We ran PBEsol+D3(BJ) on a zinc dopant on a gallium site in GaInPAs [Pmm2] (-1% (100) epitaxial strain ({100} in tetragonal indexing), dopant fraction 1/8) and found that its calculated widest gap near the Fermi level is 0.377 eV and its calculated gap between filled and empty levels is 0.000 eV.
When the (0001) facet of Sn₃Rb [P6₃/mmc] (8.1 Å thick film) is calculated with vdW-DF-cx (remark: doubtful), the density of states within about 0.2 eV of the Fermi level is 0.386 states/eV per atom.
We ran DFT (PBEsol) on the (110) facet of AlAu₂Mn [Fm3̄m] (8.9 Å thick film) and found that its work function is 4.73 eV.
When the (11-20) surface of AgTlSe2 [R3m] (8.7 Å film) is calculated with DFT (PBEsol), the surface energy is 0.24 J/m².
We ran DFT (PBE) on the neutral germanium vacancy (8-fold site) in molybdenum digermanide (MoGe₂) [Pnma] (supercell size: 24 atoms) and found that its density of states within about 0.4 eV of the Fermi level is 0.445 states/eV per atom.
When the (100) surface of stishovite (SiO2) [P42/mnm] (4.2 Å film) is calculated with HSE06@PBE, the calculated band gap is 6.49 eV. In experiments on bulk SiO2 (P42/mnm), the optical gap is 8.75 eV (single crystal, 290 K, optical absorption threshold).
When the (0001) facet of rhombohedral nickel subsulfide (9.3 Å thick film) is calculated with DFT (PBEsol), the surface energy is 1.55 J/m².
When a two-dimensional crystal of Cd₂I₂BrCl is calculated with DFT-LDA, the ionization potential is 6.39 eV.
When the neutral titanium vacancy in a sheet of TiHfTe₄ (supercell size: 36 atoms) is calculated with HSE06 hybrid DFT (remark: doubtful: this k-mesh is coarse for a metal), the work function is 5.25 eV.
When a gallium dopant on a magnesium site (next to 1 Se and 3 Te) in Mg₃SeTe₂ [P6₃mc] (on 1 of 18 sublattice sites) is calculated with HSE06 hybrid DFT, the calculated widest gap near the Fermi level is 1.773 eV, the calculated gap between filled and empty levels is 0.386 eV, the net spin moment of the cell is 0.977 μB and the largest spin moment on one atom is 0.253 μB.
We ran DFT (PBE) on a tantalum dopant on a tungsten site (site 1 of 4) in W₄Se₅Te₃ [Cm] (on 1 of 8 sublattice sites) and found that its calculated widest gap near the Fermi level is 0.728 eV and its calculated gap between filled and empty levels is 0.000 eV.
We ran DFT (PBE) on the (110) facet of L10 HgPd (10.6 Å thick film) and found that its work function is 4.40 eV.
When the (100) facet of ZnAgZrC₂ [I4̄m2] (4.1 Å thick film) is calculated with r2SCAN+D3(BJ)-ATM, the work function is 3.39 eV.
When the (001) facet of Zr₂HfN₃ [Immm] (19.4 Å thick film) is calculated with DFT (PBE), the surface energy is 2.53 J/m².
We ran DFT (PBE) on Ce substituting for Si (site 5 of 5) in HfSi5N8 [Pm] (1 in 15) and found that its substitution energy is 1.72 eV.
When SnC₂Si₂ [Cm] is calculated with DFT-LDA, the volume is 14.0 Å³ per atom.